DFT results

We ran DFT-PBEsol on CaLaPt4In2 in P-6m2 and found that its atomic volume is 20.6 Å³/atom.
When Sn substituting for Ga in Mo2GaC MAX phase in P63/mmc (1 in 8) is calculated with MS0, the density of electronic states g(E) within roughly 0.4 eV on either side of the Fermi level is 0.567 states/eV per atom.
We ran DFT-PBEsol on ordered Sr0.5Ca0.5Sn3(10-11) in R-3m (11.5 Å thick film) and found that its specific surface energy is 0.51 J/m2.
We ran PET-OMat-S (machine-learned potential) on Al replacing Ga in ordered In0.75Ga0.25Bi in P-43m (1 in every 4 substituted) and found that its energy of substitution is 0.31 eV.
We ran WC on Sb4Se8Si in F-43m and found that its atomic volume is 28.7 Å³/atom.
When Co substituting for Ru in Mo3Ru in Pm-3n (25% Co) is calculated with MGGAC, the density of electronic states g(E) within roughly 0.4 eV on either side of the Fermi level is 0.972 states/eV per atom, the electron spin polarization in an energy window around E_F is -0.17 %, the net spin magnetization integrated over the cell is 3.536 Bohr magnetons and the highest spin moment of any atom is 1.940 Bohr magnetons.
When L12 Ni3Ti in Pm-3m is calculated with MS0 (remark: doubtful: the average over energy may be far from the value at the Fermi level itself, and can even change the other way), the density of electronic states g(E) within roughly 0.4 eV on either side of the Fermi level is 0.574 states/eV per atom.
We ran DFT (r2SCAN) on the (010) surface of CsK2Cl3 in Immm (13.1 Å film) and found that its E_vac − E_CBM is 0.72 eV.
We ran DFT-PBEsol on a neutral V-on-Ag antisite in Ag3VSe4 in P-43m (32-atom cell) and found that its net spin magnetization integrated over the cell is 2 Bohr magnetons and its highest spin moment of any atom is 1.018 Bohr magnetons.
We ran PET-OMat-S (machine-learned potential) on FeKO3 in R-3m and found that its atomic volume is 14.3 Å³/atom.
When B replacing Ge in Ba2Ge2MgO7 in P-42_1m (1 in every 4 substituted) is calculated with r²SCAN+rVV10, the net spin magnetization integrated over the cell is 1 Bohr magnetons and the highest spin moment of any atom is 0.523 Bohr magnetons.
We ran DFT (r2SCAN) on In2NbSe6Ta2(10-11) in R32 (10.1 Å thick film) and found that its density of electronic states g(E) within roughly 0.2 eV on either side of the Fermi level is 0.352 states/eV per atom.
We ran r²SCAN+SOC on Ir2SbSnSr(100) in P4/nmm (6.6 Å thick film) and found that its density of electronic states g(E) within roughly 0.2 eV on either side of the Fermi level is 0.595 states/eV per atom.
We ran DFT-PBEsol on FePt3(10-10) in P6_3/mmc (9.5 Å thick film) and found that its calculated band gap is 0.00 eV.
When a neutral O vacancy (site 4 of 4) in BaNpO8P2 in C2/c (periodic cell with 48 atoms) is calculated with DFT-PBEsol, the mean outward displacement of first-shell atoms from the defect site is -0.133 Å and the max. displacement of host atoms is 0.151 Å.
We ran DFT (r2SCAN) on ordered Hf0.5Ti1.5BiP(11-20) in P3m1 (7.3 Å thick film) and found that its mean NN distance is 2.507 Å, its height difference between the highest and lowest nuclei in the film is 6.309 Å and its minimum distance between any two atoms is 2.361 Å.
When Sc4AsSe3 in Cmmm is calculated with PET-OMAD-S (machine-learned potential), the atomic volume is 19.7 Å³/atom.
We ran HSEsol on an ultrathin sheet of Br6ReTl2 in C2/m (2L) (remark: not the ground state) and found that its highest spin moment of any atom is 2.206 Bohr magnetons.
We ran DFT (r2SCAN) on AlCu4Rh2Ti5 in I4mm and found that its atomic volume is 14.3 Å³/atom.
When Rh3Ru(311) in Pm-3m (9.1 Å thick film) is calculated with DFT (r2SCAN), the calculated band gap is 0.00 eV.
We ran DFT-PBEsol on a neutral Cu vacancy (next to 7 Al and 5 Cu) in AgCu2Al5 in Cm (24-atom cell) and found that its density of electronic states g(E) within roughly 0.4 eV on either side of the Fermi level is 0.316 states/eV per atom.
We ran DFT-PBEsol on Nb replacing Ti in Fe4MnTi in F-43m (1 in every 4 substituted) and found that its density of electronic states g(E) within roughly 0.4 eV on either side of the Fermi level is 0.958 states/eV per atom, its electron spin polarization in an energy window around E_F is 7.92 %, its net spin magnetization integrated over the cell is 39.33 Bohr magnetons and its highest spin moment of any atom is 3.272 Bohr magnetons.
We ran vdW-DF3-opt2 on Br2ClCs3(10-10) in P-3m1 (4.3 Å thick film) and found that its E_vac − E_CBM is 2.05 eV.
We ran hybrid DFT (HSE06) on a neutral Zn vacancy in AgRbS2Zn in Cmme (periodic cell with 40 atoms) (remark: doubtful: the moment doesn't fit the electron count, so bands are partly filled on this k-mesh) and found that its calculated largest E_g near the Fermi energy is 2.730 eV, its calculated gap between the highest occupied and lowest unoccupied levels is 0.000 eV, its net spin magnetization integrated over the cell is 1 Bohr magnetons and its highest spin moment of any atom is 0.060 Bohr magnetons. In the lab, undoped AgRbS2Zn (alloy, I4/mmm) shows a band gap of 2.05 eV (UV-vis diffuse reflectance).
When a neutral Ir vacancy in Cu4IrNb in F-43m (24-atom cell, chemical potentials of the pure elements) is calculated with DFT-PBEsol, the formation enthalpy is 3.54 eV.
We ran GW (G0W0 from HSE06) on lanthanum disulfide in Immm and found that its calculated band gap is 2.88 eV.
We ran OFR2 on Ga3K2NaTe6 in C2/m (remark: doubtful: it includes the strain energy of another functional's geometry) and found that its mixing energy relative to NaGaTe2 and KGaTe2 in the R-3m structure is 5.072 meV per atom.
When ordered Sn0.2Ge0.8S0.4Te0.6 in R3m is calculated with DFT (r2SCAN), the formation energy is -0.11 eV per atom.
When YInO3 in P63cm is calculated with optB86b-vdW, the calculated largest E_g near the Fermi energy is 2.172 eV and the calculated gap between the highest occupied and lowest unoccupied levels is 2.172 eV. Measurements on YInO3 (P63cm) find a band gap of 3.8 eV (powder, diffuse reflectance edge).
When a neutral Al vacancy (next to 4 Al, 2 B and 8 Ru) in Al3B2Ru4 in P4/mmm (periodic cell with 36 atoms) is calculated with DFT (r2SCAN), the mean outward displacement of first-shell atoms from the defect site is -0.024 Å and the max. displacement of host atoms is 0.260 Å.
When In3ScTi3(0001) in P6_3/m (11.7 Å thick film) is calculated with DFT-PBEsol, the calculated band gap is 0.00 eV.
When AgF2Rb in R-3m is calculated with HSEsol+SOC, the calculated band gap is 4.20 eV.